Calculated properties

Formula & Symmetry & Case & Theory & Remark & Result & expt. \\
\hline
CuPtNi2Al2 & Amm2 & -1.6% uniaxial strain along [001] & r2SCAN & - & d$_{max}$ from Cu to its first coordination shell 2.645 Å; mean ε$_{trans}$ 0.617 % & - \\
W$_{2}$Sn$_{3}$S$_{6}$Se$_{4}$ & #156 & - & HSE06 & - & density of states N(E) averaged over approximately E$_{F}$ ± 0.4 eV 0.142 states/eV per atom & - \\
Cr$_{4}$Ge$_{2}$CN & #164 & ferromagnetic configuration & r2SCAN & - & lattice parameter a 2.975 Å; cell parameter along the c axis 12.32 Å; ρ$_{calc}$ 6.668 g/cm^3; average nearest-neighbour interatomic distance 2.183 Å & - \\
Cs2SnCl4I2 & I4/mmm & - & PBEsol & - & transverse sound velocity v$_{t}$ of the polycrystalline aggregate 1.135 km/s; elastic-constant Debye temperature T$_{D}$ 115.4 K & - \\
intermetallic IrRhCoCu & #156 & spin-parallel state & LDA & - & V/N 12 Å^3/atom & - \\
In$_{5}$GaAs$_{3}$Sb$_{3}$ & #25 & biaxial ε$_{∥}$ = +1.5%, (100) plane & r2SCAN & - & elastic strain energy 4.343 meV/atom; mean in-plane normal stress in the tension-positive convention 1.507 GPa & - \\
intermetallic YNi$_{4}$GaAl$_{2}$ & #166 & - & HSE06 & - & softest optical mode frequency at q = 0 (negative if unstable) 106.1 1/cm & - \\
Se & C2221 & -1% uniaxial strain along [010] & LDA & doubtful: it relaxed to a cell whose proportions differ from the given one's by over 8% & V/N 25 Å^3/atom & unstrained Se (P21/c): volume 30.13 Å³/atom (diffraction) \\
barium platinum nickel selenide Ba$_{2}$PtNiSe$_{6}$ & #225 & - & SCAN & - & calculated bandgap 0.0 eV & - \\
TiCrAl6 & P4/mmm & - & TM & - & V/N 15 Å^3/atom & - \\
zinc indium aluminum selenide Zn$_{3}$InAlSe$_{6}$ & #146 & - & r2SCAN & - & formation enthalpy -0.8 eV/atom & - \\
ScAgSe2 & P-3m1 & +0.75% biaxial strain in the (10-10) plane & HSE06 & - & calculated E$_{g}$^dir 2.288 eV; hole conductivity effective mass (directional harmonic mean) 0.300 mₑ; elastic strain energy 0.736 meV/atom; mean in-plane normal stress in the tension-positive convention 0.768 GPa & - \\
La$_{2}$TaN$_{3}$O & #71 & - & HSE06 & - & calculated bandgap 1.3 eV & - \\
C3HBrTe3 & P21/c & at 4 GPa & r2SCAN+D3(BJ) & - & lattice parameter a 3.947 Å; unit cell dimension b 11.15 Å; cell parameter along the c axis 14.43 Å; ρ$_{calc}$ 5.233 g/cm^3; average nearest-neighbour interatomic distance 1.696 Å; average distance from the Br site to the atoms in its nearest-neighbour shell 1.918 Å & - \\
titanium iridium nickel boride Ti$_{2}$Ir$_{4}$Ni$_{2}$B & #139 & - & HSE06 & - & V/N 13 Å^3/atom & - \\
Ti3MoCo4 & R-3m & - & EAM (force field) & - & bulk modulus B 138 GPa & - \\